DFT results

## AuCu5Sn6 (space group C2/m), [001], [010] shear strain component = +4.5%
optB88-vdW results
N(E) within ~0.4 eV of E_F: 0.354 states/eV per atom

## Bi2CaLi2Na2 (space group R-3m)
PET-MAD-S 1.6 (machine-learned potential) results
lowest ω_opt(Γ) (< 0 if imaginary): 54.01 cm^-1

## selenious anhydride (SeO2) (space group P212121), [100], [001] shear strain component = +2.4%
HSE06+D3 results
calculated minimum direct band gap: 4.844 eV
harmonic mean of the directional hole effective masses: 5.201 m₀
strain energy E_s: 0.434 meV per atom
tangential stress: 0.372 GPa

## 1T-TiTe2 (space group P-3m1), -1% uniaxial strain along [11-20]
vdW-DF2 results
volume per atom: 31.2 A^3/atom
lab value: unstrained TiTe2 (P-3m1): volume 26.76 Å³/atom (diffraction)

## GdLa6Se8 (space group Fm-3m)
hybrid DFT (HSE06) results
calculated VBM–CBM gap: 0.00 eV

## Ba2SrTe4Y (space group P2/m)
MACE-MPA-0 (machine-learned potential) results
enthalpy of formation: -1.66 eV per atom

## Mn2FePtNi8 (space group Cm)
HISS results
N(E) within ~0.4 eV of E_F: 0.190 states/eV per atom
electron spin polarization in an energy window around E_F: 2.41 %
maximum local spin moment: 4.033 Bohr magnetons

## Pb4SSeTe2 (space group P4/mmm)
hybrid DFT (HSE06) results
lattice parameter a: 4.469 Å
cell length c: 12.62 Å
calculated density: 7.873 g/cm3
average nearest-neighbor distance: 3.123 Å

## BeCaO2 (space group I-42d), (001)-plane biaxial strain: +1.5%
DFT-PBEsol results
strong-absorption onset (α = 10 μm⁻¹): 5.567 eV
reflectance R at λ = 589 nm: 11.03 %
refractive index at 589 nm: 1.994
imaginary part of the refractive index at 589 nm: 0.000
refractive index at 193 nm: 2.570
imaginary part of the refractive index at 193 nm: 0.732

## B2CaFe2 (space group I4/mmm)
DFT (LDA) results
N(E) within ~0.4 eV of E_F: 0.761 states/eV per atom
G_H: 60.88 GPa
modulus of elasticity (Hill average): 148.9 GPa
highest phonon frequency at q = 0 for the cell used in the calculation: 666.1 cm^-1
maximum local spin moment: 0.650 Bohr magnetons
E_MAE (easy axis > 0): 0.000 meV per atom

## Au2V (space group Cmcm), (001)-plane biaxial strain: -0.5%
DFT-PBEsol results
N(E) within ~0.4 eV of E_F: 0.939 states/eV per atom
maximum local spin moment: 1.841 Bohr magnetons
strain energy E_s: 0.080 meV per atom
mean in-plane normal stress in the tension-positive convention: -1.910 GPa

## AlIn3NP3 (space group P3m1)
MACE-MPA-0 (machine-learned potential) results
elastic tensor component C44: 29.03 GPa
Hill-averaged Poisson ratio: 0.309
theoretical Vickers hardness (H_v, empirical model): 5.178 GPa
aggregate compressional wave velocity V_P: 5.249 km/s
polycrystalline transverse sound velocity: 2.758 km/s
θ_D from the mean sound velocity: 327.6 K